AgI (P-3m1), (10-10) surface
functional: r²SCAN+rVV10
remark: perhaps lowered by a distortion
surface energy: 0.21 J/m2

orthorhombic AlLi₂CsAs₂ (Ibam)
functional: G₀W₀@r²SCAN
calculated band gap by G0W0: 2.56 eV

KTaSeS (P63mc), no spin
functional: r²SCAN+rVV10
volume: 20.9 Å³/atom

BiTaO4 (Pnna)
functional: HSE
volume: 13.9 Å³/atom
observed: volume = 13.72 Å³/atom (diffraction)

monoclinic Sc₈Rb₃S₁₂ (P2/m)
functional: r²SCAN
volume: 22.9 Å³/atom

rhombohedral W₇TiSi₁₃N₂₈ (R3), neutral N monovacancy, N-rich regime
functional: r²SCAN
formation energy: 3.11 eV

trigonal Al₆C₅ (P3̄m1)
functional: r²SCAN
formation energy: -0.02 eV/atom

monoclinic GaY₂Si (P2₁/m)
functional: r²SCAN
formation energy: -0.86 eV/atom

orthorhombic In₂NaSbN₄ (Pmn2₁)
functional: r²SCAN+rVV10
formation energy: -0.06 eV/atom

Ta7Nb6Te26 (Ama2)
functional: r²SCAN+rVV10
formation energy: -0.45 eV/atom

trigonal TeS (P3₁21)
functional: HSE
calculated band gap: 1.21 eV

Ta3Au4 (I4/mmm)
functional: r²SCAN
calculated band gap: 0.00 eV

monoclinic BiKO₂ (C2/c)
functional: HSE
calculated band gap: 2.72 eV

orthorhombic In₅Pt₃MgTe (Fmm2)
functional: GGA-PBEsol
net magnetic moment: 0.00 μB/atom

orthorhombic Ta₂₉AsN₅₀ (Amm2), spin polarization neglected
functional: r²SCAN
volume: 12.8 Å³/atom

tetragonal Mg₃Ca₃Ag₄Li₂F₁₈ (P4/mbm)
functional: r²SCAN+rVV10
volume: 11.9 Å³/atom

zinc-blende MgSe
functional: HSE
calculated least direct gap: 3.60 eV
calculated band gap with spin-orbit coupling: 3.46 eV
density: 3.24 g/cm³
energy above competing phases: 6 meV/atom
observed: band gap = 4.0 eV (zincblende), band gap = 4.05 eV (zinc blende, 300 K); MgSe (rock salt, Fm-3m): density = 4.2 g/cm³

tetragonal Mo₂Ta₅As₂ (I4/mmm)
functional: r²SCAN+rVV10
volume: 17.1 Å³/atom

rhombohedral Al₅In₂N₄ (R3m), (0001) surface plane
functional: r²SCAN
surface energy: 0.37 J/m2

hexagonal PdTe, (213̄0) surface plane
functional: r²SCAN
work function: 4.88 eV

triclinic Cr₅Co₄O₁₉ (P1̄)
functional: r²SCAN+U+rVV10
shear modulus: 5 GPa
Young's modulus: 12 GPa

NdInO3 (R3c)
functional: r²SCAN
remark: 4f moments left out
net magnetic moment: 0.00 μB/atom

orthorhombic Ta₅CuBiAg₅Cs₁₂Te₂₄ (F222)
functional: r²SCAN+rVV10
bulk modulus: 16 GPa

rhombohedral InSc₂S (R3̄m)
functional: r²SCAN
calculated band gap: 0.00 eV